Computed values

Compound; Space group; System; Method; Remark; Result; expt.
TaRuZnNi; Pmmm; -; LDA; -; "near-Fermi-level density of states (DOS, window half-width ≈ 0.2 eV) 0.647 states/eV per atom; mean Fermi speed 3.211 10⁵ m/s"; -
TaMoS₃Te; P3m1, No. 156; -; r2SCAN+SOC; doubtful: a missing or small moment may come from starting with too little spin, or none; "near-Fermi-level density of states (DOS, window half-width ≈ 0.2 eV) 0.575 states/eV per atom; largest atomic spin magnetic moment 0.014 μB"; -
ScCu₄Zn; F4̄3m, No. 216; -; HISS; -; near-Fermi-level density of states (DOS, window half-width ≈ 0.2 eV) 0.361 states/eV per atom; -
CsSrCO₃F; P6̄m2, No. 187; -; vdW-DF-cx; doubtful; hole conductivity effective mass (directional harmonic mean) 2.117 m_e; -
Sc₆Sn₂C; P3̄m1, No. 164; using the Sc₆Sn₂O cell parameters; r2SCAN-L; -; calculated Eg 0.00 eV; -
BaMg₂Si₂; I4/mmm, No. 139; -; vdW-DF; -; volume 25.0 Å³ per atom; volume = 23.98 Å³/atom (diffraction)
Ca₂CoNiIn₄; Amm2, No. 38; using the Ca₂NiAuIn₄ cell parameters; r²SCAN; -; lowest zone-center optical phonon frequency (negative if imaginary) 70.55 cm^-1; -
LaZnSi; I4̄m2, No. 119; -; GGA-PBEsol; -; electron-phonon resistivity at 300 K 64.0 micro-ohm cm; -